Computed values

Within PBEsol, Ir (Fm-3m) (under a constant hydrostatic pressure of 8 GPa) is found to have a lattice constant a of 3.805 Å. Within r2SCAN+rVV10, rutile-structured TiO2 ((101) layer lattice-matched to WO2 by in-plane strain, P1 symmetry, axes labeled as in ideal rutile) (remark: not checked against measurements) is found to have a lattice constant a of 4.656 Å, a lattice constant b of 4.887 Å, a lattice constant c of 2.919 Å, a volume per formula unit of 33.17 Å³ and a largest deviation of a cell angle from 90° of 2.9 degrees. half-Heusler SnCuMg was studied in PBEsol, where its lattice constant a equals 6.1541 Å. Measurements on it find a = 6.224 Å (diffraction). Ruddlesden-Popper Ba2SnO4 (stress-free, space group I4/mmm, the ideal Ruddlesden-Popper cell's axes a ≤ b) was studied in PBEsol, where its lattice constant a equals 4.151 Å, its lattice constant b equals 4.151 Å, its lattice constant c equals 13.165 Å and its volume per formula unit equals 113.43 Å³.